Simulation summary

DFT-r2SCAN predicts that B20 RuGe in P213 (+1% uniaxial strain along [110]) (remark: without LO-TO splitting) has an ω_max(Γ) of 300 1/cm.
Measurements on InP (zinc blende (B3), F-43m) find a highest zone-centre phonon of 306.9 cm⁻¹ (confocal micro-Raman). DFT-PBEsol gives rock-salt InP in Fm-3m (remark: without LO-TO splitting) an ω_max(Γ) of 172 1/cm.